When triclinic SeS (selenium monosulfide) (space group P1) (under biaxial strain of +3% in the (010) plane) is calculated with HSE06+D3, the a-axis lattice constant is 4.740 angstrom, the unit-cell parameter b is 4.548 angstrom, the c is 9.511 angstrom, the D_calc is 3.104 g/cm³, the average nearest-neighbour interatomic distance is 2.155 angstrom and the shortest center-to-vertex distance in the S coordination polyhedron is 2.037 angstrom. Measurements on unstrained SeS (phase not stated) find a density of 3.056 g/cm³ (273 K).
When orthorhombic RuNb5 (space group Cmmm) is calculated with r²SCAN, the a-axis lattice constant is 4.603 angstrom, the unit-cell parameter b is 13.80 angstrom, the c is 3.236 angstrom, the D_calc is 9.136 g/cm³ and the average nearest-neighbour interatomic distance is 2.779 angstrom.
We ran r²SCAN on orthorhombic ordered Mg0.5Zn0.5O (space group Pmc21) and found that its a-axis lattice constant is 3.265 angstrom, its unit-cell parameter b is 5.614 angstrom, its c is 5.153 angstrom, its D_calc is 4.279 g/cm³ and its average nearest-neighbour interatomic distance is 1.965 angstrom.
When tetragonal ordered Ga0.6Al0.4N (space group I-4m2) (4 GPa) is calculated with r²SCAN, the a-axis lattice constant is 3.130 angstrom, the c is 22.07 angstrom, the D_calc is 5.119 g/cm³, the average nearest-neighbour interatomic distance is 1.908 angstrom, the shortest center-to-vertex distance in the Ga coordination polyhedron is 1.932 angstrom and the longest Ga–neighbour distance in the first coordination sphere is 1.939 angstrom.
We ran r²SCAN on orthorhombic AuMgCsTe2 (space group Cmme) and found that its a-axis lattice constant is 6.928 angstrom, its unit-cell parameter b is 15.41 angstrom, its c is 6.820 angstrom, its D_calc is 5.560 g/cm³ and its average nearest-neighbour interatomic distance is 2.921 angstrom.
We ran r²SCAN on monoclinic ZrLaBa2O6 (space group C2/m) (8 GPa) and found that its a-axis lattice constant is 10.45 angstrom, its unit-cell parameter b is 6.009 angstrom, its c is 6.157 angstrom, its D_calc is 6.320 g/cm³, its average nearest-neighbour interatomic distance is 2.201 angstrom and its shortest center-to-vertex distance in the Zr coordination polyhedron is 2.069 angstrom.
When monoclinic ordered NaAlS1.5Te0.5 (space group C2) is calculated with r²SCAN, the a-axis lattice constant is 11.18 angstrom, the unit-cell parameter b is 6.353 angstrom, the c is 6.616 angstrom, the D_calc is 2.695 g/cm³, the average nearest-neighbour interatomic distance is 2.429 angstrom and the ∠(a, c) of the conventional cell is 121.9 °.
We ran r²SCAN on tetragonal ordered Ge0.2Si0.8 (space group I-4m2) and found that its a-axis lattice constant is 3.878 angstrom, its c is 27.41 angstrom, its D_calc is 2.981 g/cm³ and its average nearest-neighbour interatomic distance is 2.368 angstrom.
When tetragonal lanthanum orthoniobate is calculated with r²SCAN, the a-axis lattice constant is 5.406 angstrom, the c is 11.62 angstrom, the D_calc is 5.783 g/cm³ and the average nearest-neighbour interatomic distance is 1.974 angstrom. In the lab, LaNbO4 (monoclinic, C2/c) shows a density of 5.906 g/cm³ (powder, X-ray density, XRD unit cell).
We ran r²SCAN on trigonal ordered Mg0.5Hg0.5Te (space group P3m1) (2 GPa) and found that its a-axis lattice constant is 4.545 angstrom, its c is 7.399 angstrom, its D_calc is 6.022 g/cm³, its average nearest-neighbour interatomic distance is 2.769 angstrom, its shortest center-to-vertex distance in the Hg coordination polyhedron is 2.805 angstrom and its longest Hg–neighbour distance in the first coordination sphere is 2.810 angstrom.
When scheelite-type calcium molybdenum oxide (space group I41/a) (under biaxial strain of +1% in the (001) plane) is calculated with r²SCAN, the a-axis lattice constant is 5.279 angstrom, the c is 11.30 angstrom, the D_calc is 4.221 g/cm³, the average nearest-neighbour interatomic distance is 1.888 angstrom, the shortest center-to-vertex distance in the Ca coordination polyhedron is 2.438 angstrom and the longest Ca–neighbour distance in the first coordination sphere is 2.498 angstrom. When unstrained CaMoO4 (I41/a) is measured, a = 5.23, c = 11.44 Å. When unstrained CaMoO4 (powellite, tetragonal, I41/a) is measured, the density is 4.256 g/cm³ (X-ray).
When rhombohedral NbS2 (niobium disulphide) (space group R-3m) (under biaxial strain of -0.5% in the (0001) plane) is calculated with r2SCAN+D3(BJ), the a-axis lattice constant is 3.353 angstrom, the c is 18.14 angstrom, the D_calc is 4.429 g/cm³, the average nearest-neighbour interatomic distance is 2.470 angstrom, the shortest center-to-vertex distance in the Nb coordination polyhedron is 2.470 angstrom and the longest Nb–neighbour distance in the first coordination sphere is 2.470 angstrom. When unstrained NbS2 (phase not stated) is measured, the density is 4.6 g/cm³.
When TiIr (space group Pnma) is calculated with r²SCAN, the a-axis lattice constant is 5.230 angstrom, the unit-cell parameter b is 4.374 angstrom, the c is 5.294 angstrom, the D_calc is 13.17 g/cm³ and the average nearest-neighbour interatomic distance is 2.553 angstrom.
We ran r²SCAN on tetragonal NbTiHfN3 (space group I4mm) (4.5 GPa) and found that its a-axis lattice constant is 3.094 angstrom, its c is 13.28 angstrom, its D_calc is 9.434 g/cm³, its average nearest-neighbour interatomic distance is 2.131 angstrom, its shortest center-to-vertex distance in the Ti coordination polyhedron is 2.118 angstrom and its longest Ti–neighbour distance in the first coordination sphere is 2.329 angstrom.
We ran HSE on monoclinic ordered GeS0.2Se0.2Te0.6 (space group Cm) and found that its a-axis lattice constant is 7.599 angstrom, its unit-cell parameter b is 4.060 angstrom, its c is 16.59 angstrom, its D_calc is 5.590 g/cm³, its average nearest-neighbour interatomic distance is 2.653 angstrom and its ∠(a, c) of the conventional cell is 95.84 °.
When β-RuP4 (space group P-1) is calculated with HSE, the a-axis lattice constant is 4.705 angstrom, the unit-cell parameter b is 7.139 angstrom, the c is 7.507 angstrom, the D_calc is 4.861 g/cm³, the average nearest-neighbour interatomic distance is 2.203 angstrom and the mean separation ⟨d⟩ between phosphorus and its 4 closest neighbors is 2.268 angstrom. When RuP4 (P-1) is measured, a = 4.713 Å (diffraction, on the paper's own axes) and the density is 4.84 g/cm³ (h (triclinic), 298 K, X-ray density).
We ran r²SCAN on tetragonal GaBP2 (space group P-4m2) (2 GPa) and found that its a-axis lattice constant is 3.468 angstrom, its c is 5.120 angstrom, its D_calc is 3.843 g/cm³, its average nearest-neighbour interatomic distance is 2.101 angstrom, its shortest center-to-vertex distance in the P coordination polyhedron is 2.041 angstrom and its longest P–neighbour distance in the first coordination sphere is 2.281 angstrom.
When orthorhombic Ni2W (space group Immm) (under biaxial strain of -2% in the (001) plane) is calculated with r²SCAN, the a-axis lattice constant is 2.580 angstrom, the unit-cell parameter b is 3.534 angstrom, the c is 7.776 angstrom, the D_calc is 14.11 g/cm³, the average nearest-neighbour interatomic distance is 2.529 angstrom and the shortest center-to-vertex distance in the Ni coordination polyhedron is 2.515 angstrom.
When CaNi4O8 (space group R-3m) is calculated with r²SCAN, the a-axis lattice constant is 5.657 angstrom, the c is 16.69 angstrom, the D_calc is 4.338 g/cm³, the average nearest-neighbour interatomic distance is 1.919 angstrom, the shortest center-to-vertex distance in the Ca coordination polyhedron is 2.363 angstrom and the longest Ca–neighbour distance in the first coordination sphere is 2.363 angstrom.
We ran rVV10 on trigonal TiZrHfS6 (space group P3m1) (-1.5% axial strain in the [11-20] direction) and found that its a-axis lattice constant is 3.609 angstrom, its c is 17.42 angstrom, its D_calc is 4.349 g/cm³, its average nearest-neighbour interatomic distance is 2.528 angstrom, its shortest center-to-vertex distance in the Ti coordination polyhedron is 2.474 angstrom and its longest Ti–neighbour distance in the first coordination sphere is 2.493 angstrom.
When Z-phase CrNbN (+2% axial strain in the [001] direction) is calculated with r²SCAN, the a-axis lattice constant is 2.999 angstrom, the c is 7.505 angstrom, the D_calc is 7.818 g/cm³, the average nearest-neighbour interatomic distance is 2.094 angstrom, the shortest center-to-vertex distance in the Cr coordination polyhedron is 2.069 angstrom and the longest Cr–neighbour distance in the first coordination sphere is 2.069 angstrom. As measured, unstrained CrNbN (P4/nmm) has a = 3.029, c = 7.36 Å (powder X-ray diffraction).
When fcc copper is calculated with r²SCAN, the a-axis lattice constant is 3.576 angstrom, the D_calc is 9.231 g/cm³, the average nearest-neighbour interatomic distance is 2.529 angstrom, the shortest center-to-vertex distance in the Cu coordination polyhedron is 2.529 angstrom and the longest Cu–neighbour distance in the first coordination sphere is 2.529 angstrom. When it is measured, a = 3.615 Å (face-centered cubic, 300 K) and the density is 8940 kg/m³ (annealed).
We ran r²SCAN on monoclinic MgSbSe2I (space group C2/m) (-1.6% axial strain in the [100] direction) and found that its a-axis lattice constant is 13.33 angstrom, its unit-cell parameter b is 4.073 angstrom, its c is 10.38 angstrom, its D_calc is 5.081 g/cm³, its average nearest-neighbour interatomic distance is 2.703 angstrom and its shortest center-to-vertex distance in the I coordination polyhedron is 2.842 angstrom.
When monoclinic TiSrF5 (space group C2/c) is calculated with r²SCAN, the a-axis lattice constant is 9.435 angstrom, the unit-cell parameter b is 6.820 angstrom, the c is 7.914 angstrom, the D_calc is 3.310 g/cm³, the average nearest-neighbour interatomic distance is 2.021 angstrom and the ∠(a, c) of the conventional cell is 114.7 °.